Simulation summary

compound	symmetry	system	expt.	functional	remark	calculated lowest direct band-gap energy E_dir [eV]
rhombohedral SnGeSTe (11-20) surface	R3m, #160	slab thickness = 4.2 Å	-	HSE06@PBE	-	1.860
monoclinic Te2GeO6	P21/c, #14	-	-	revPBE+D3(BJ)	-	3.829
α-stannous sulfide	-	-	smallest direct gap 1.3 eV (orthorhombic)	WC	-	1.042
orthorhombic SnSi2Ge3 (100) surface	Pmn21, #31	4.0 Å layer with hydrogen surface passivation	-	HSE06	-	2.801
LiInTe2	P3m1	(11-20) surface, 9.0 Å film	bulk LiInTe2 (chalcopyrite, I-42d): band gap 1.46 eV	HSE06+D3(BJ)	-	1.868
rutile SnO2	P42/mnm	(001) surface, 8.0 Å film	bulk SnO2 (P42/mnm): band gap 3.6 eV (300 K, optical)	PBE+D3	-	0.378
Al3PN2	Cmc21	(110) surface, 5.0 Å film	-	PBE	-	2.045
rock-salt yttrium(III) nitride (110) surface	-	slab thickness = 6.9 Å	bulk YN (Fm-3m): smallest direct gap 1.45 eV (powder, optical absorption edge)	HSE06	-	1.712
SnGe	F-43m	(110) surface, 4.3 Å film, hydrogen-capped	-	HSE06	-	2.580
Ga6P5As	C2	(100) surface, 5.9 Å film	-	GLLB-SC	-	1.089
rock-salt PbTe	Fm-3m	(001) surface, 12.9 Å film	bulk PbTe (rocksalt, Fm-3m): smallest direct gap 0.32 eV (300 K, direct)	HSEsol	doubtful: the k-points may have missed a band edge, or a crossing of bands	1.599
SiGe	Pmma	-	-	HSE03	-	1.056
rhombohedral Ga5P3As2	R3m, #160	-	GaP0.6As0.4 (alloy, F-43m): smallest direct gap 2.16 eV (polycrystal, 1e+17 carriers per cm³, 300 K, electroreflectance)	HSE03	-	1.584
monoclinic KAgSiO3	C2/c, #15	-	-	PBEsol	-	1.639
trigonal ScGaN2	P3m1, #156	-	-	HSE03	-	3.210
tetragonal NaLiAsPN4 (100) surface	I-4, #82	slab thickness = 12.4 Å	-	HSE06@PBE	-	2.255